Calculated properties

GGA-PBEsol run on Pt2In3 [P-3m1] finished: resistivity ρ at 300 K = 9.8 μΩ cm
r²SCAN run on 2H-Ag, +3% uniaxial deformation along [1-100] finished: resistivity ρ at 300 K = 2.1 μΩ cm; vs experimental value: unstrained Ag (Fm-3m): resistivity = 1.6 μΩ cm (300 K)
GGA-PBEsol run on rock-salt TaC [Fm-3m], -0.8% biaxial strain in the (001) plane finished: resistivity ρ at 300 K = 14.1 μΩ cm; vs experimental value: unstrained TaC (NaCl type, Fm-3m): resistivity = 30 μΩ cm
GGA-PBEsol run on Mo, applied [110]–[001] shear of +0.75% finished: resistivity ρ at 300 K = 5.3 μΩ cm; vs experimental value: unstrained Mo (Im-3m): resistivity = 5.34 μΩ cm (polycrystal, 293 K, handbook value)
r²SCAN run on hexagonal close-packed Y, +1.5% biaxial strain parallel to (0001) finished: resistivity ρ at 300 K = 54.2 μΩ cm; vs experimental value: unstrained Y (P63/mmc): resistivity = 59.6 μΩ cm (polycrystal, 295 K, handbook value)
GGA-PBEsol run on rock-salt LaS [Fm-3m, no. 225], +2% biaxial strain parallel to (001) finished: resistivity ρ at 300 K = 16.0 μΩ cm; vs experimental value: unstrained LaS (NaCl type, Fm-3m): resistivity = 30 μΩ cm
r²SCAN run on CaF2-type Al2Pt finished: resistivity ρ at 300 K = 6.9 μΩ cm
GGA-PBEsol run on TaNbMoC2 [R3m], on the lattice of TaVMoC2 finished: resistivity ρ at 300 K = 15.9 μΩ cm
GGA-PBEsol run on gamma AlTi, +1.5% biaxial strain parallel to (001) finished: resistivity ρ at 300 K = 19.8 μΩ cm; vs experimental value: unstrained AlTi (phase not stated): resistivity = 48.5 μΩ cm (fused sample)
GGA-PBEsol run on W2Mo [I4/mmm] finished: resistivity ρ at 300 K = 5.5 μΩ cm
GGA-PBEsol run on NiZr2 [I4/mcm, no. 140], +1.2% uniaxial deformation along [100] finished: resistivity ρ at 300 K = 69.1 μΩ cm
GGA-PBEsol run on orthorhombic OsB2, +2.4% biaxial strain parallel to (010) finished: resistivity ρ at 300 K = 27.2 μΩ cm; vs experimental value: unstrained OsB2 (orthorhombic, Pmmn): resistivity = 36 μΩ cm (ceramic, 300 K, four-probe ac resistivity)
GGA-PBEsol run on AgZr2 [I4/mmm, no. 139] finished: resistivity ρ at 300 K = 26.5 μΩ cm
GGA-PBEsol run on MoTaCAs [P3m1, no. 156] finished: resistivity ρ at 300 K = 55.6 μΩ cm
GGA-PBEsol run on C15 Laves phase V2Ta, under 4 GPa pressure finished: resistivity ρ at 300 K = 80.0 μΩ cm
r²SCAN run on D022 TaAl3 [I4/mmm], -3.6% biaxial strain in the (110) plane (remark: doubtful) finished: resistivity ρ at 300 K = 21.0 μΩ cm; vs experimental value: unstrained TaAl3 (I4/mmm): resistivity = 141.9 μΩ cm